{"formula": "Sc₂Co", "sg": "#140", "expt.": "formation enthalpy -80.2 kJ/mol (give or take 0.02, by direct synthesis calorimetry)", "xc": "PBE", "formation energy from the elements [eV atom⁻¹]": -0.3}
{"formula": "ZrTeSe", "sg": "P21/m", "xc": "optB86b-vdW", "volume [Å³ per atom]": 28}
{"formula": "Ba₃PdO", "sg": "#167", "case": "(11-26)-oriented surface", "xc": "r2SCAN+rVV10", "surface energy [J m⁻²]": 0.5}
{"formula": "1T-HfS₂", "sg": "#164", "expt.": "density 6.03 g/cm³ (hexagonal, theoretical density)", "xc": "r2SCAN+rVV10", "density ρ [g/cm^3]": 6.00, "decomposition energy (negative if stable) [meV per atom]": -87, "cohesive energy Ec [eV atom⁻¹]": 6.09}
{"formula": "SiSeS", "sg": "I212121", "xc": "r2SCAN+rVV10", "volume [Å³ per atom]": 24}
{"formula": "PtInCl₇", "sg": "#21", "case": "(001)-oriented surface", "xc": "r2SCAN+rVV10", "IP [eV]": 7.9}
{"formula": "Nb₂Sn₅", "sg": "#12", "xc": "r2SCAN+rVV10", "computed Eg [eV]": 0.0}
{"formula": "NiBi₂", "sg": "#164", "case": "(0001)-oriented surface", "xc": "RPBE", "ΔE_H (RPBE) [eV]": 0.41, "ΔE_CO* (RPBE) [eV]": -0.20, "relative adsorption energy Ead(H) − Ead(CO) at the RPBE level [eV]": 0.61}
{"formula": "brannerite-type ZnV₂O₆", "sg": "#12", "xc": "r2SCAN+U", "net spin moment [Bohr magnetons per atom]": 0.0}
{"formula": "Nb₃P₄S₃", "sg": "#229", "xc": "r2SCAN", "net spin moment [Bohr magnetons per atom]": 0.0}
{"formula": "MoS2 with 10% WS2, doped with 10^20.6 cm⁻³ Ta, grown at 800 °C with anion share 0.7 and 10^−2 bar of hydrogen, annealed at 500 °C", "xc": "VASP (PBEsol with hybrid band edges)", "remark": "hydrogen from H2 or its compound with the anion, whichever gives it the lower chemical potential; in holes, at the solubility limit", "log10 of the doping limit per cubic centimeter": 19.85}
{"formula": "RaCuP", "sg": "P63/mmc", "xc": "r2SCAN+rVV10", "volume [Å³ per atom]": 24}
{"formula": "lithium-doped SnS with a dopant concentration of 10^18.7 cm⁻³, grown at 300 °C and anion share 0.9", "xc": "HSE (33% exact exchange) defect energies in mass action", "log10 of the free hole concentration p in cm⁻³": 18.70, "log₁₀ of the concentration of compensating charges in cm⁻³": 12.24, "log10 of the solubility limit in cm⁻³": 19.23, "solute supersaturation Δμ [eV]": -0.125}
{"formula": "SrCuScTe3", "sg": "Cmcm", "xc": "r2SCAN+rVV10", "density ρ [g/cm^3]": 5.83, "decomposition energy (negative if stable) [meV per atom]": -7, "cohesive energy Ec [eV atom⁻¹]": 4.27}
{"formula": "Na3BaAcO4", "sg": "P1", "xc": "r2SCAN", "net spin moment [Bohr magnetons per atom]": 0.0}
{"formula": "Li2HfTeO6", "sg": "R3", "xc": "r2SCAN", "net spin moment [Bohr magnetons per atom]": 0.0}
{"formula": "CsKTl2Cl4", "sg": "I4mm", "xc": "r2SCAN+rVV10", "computed Eg [eV]": 2.7}
{"formula": "PbGeTe₂", "sg": "#160", "case": "(01-12)-oriented surface", "xc": "r2SCAN+rVV10", "surface energy [J m⁻²]": 0.4}
{"formula": "Na4OI2", "sg": "I4/mmm", "xc": "r2SCAN+rVV10", "density ρ [g/cm^3]": 3.58, "decomposition energy (negative if stable) [meV per atom]": -6, "cohesive energy Ec [eV atom⁻¹]": 2.93}
{"formula": "NaBa₂VO₅", "sg": "#62", "case": "oxygen self-interstitial", "xc": "r2SCAN", "binding energy of a single interstitial O atom [eV]": 0.23, "lattice volume expansion due to a single oxygen interstitial [Å³]": 44.7, "net cell magnetic moment change ΔM for one added O atom [μ_B]": 0.00}
{"formula": "GaSb:Zn (12% AlSb, [Zn] = 10^19.8 cm⁻³, growth temperature 700 °C, anion share 1)", "xc": "VASP (PBEsol with hybrid band edges)", "log10 of the free hole concentration p in cm⁻³": 19.80, "log10 of the solubility limit in cm⁻³": 20.48, "solute supersaturation Δμ [eV]": -0.364}
{"formula": "BaB₄O₇", "sg": "#18", "case": "ion: Cu, by: interstitial, directions: 1", "xc": "r2SCAN (on a learned potential's structures, which DFT didn't relax again where its forces were small, with any size correction from that potential's own relaxations)", "Cu interstitial migration barrier [eV]": 0.91}
{"formula": "Si: silicon with 2 O added, structure d0cc43", "xc": "Our DFT code (PBEsol)", "total energy change from the initial state [eV]": -0.39}
{"formula": "ThGe2", "sg": "Cmcm", "xc": "r2SCAN", "formation energy from the elements [eV atom⁻¹]": -0.6}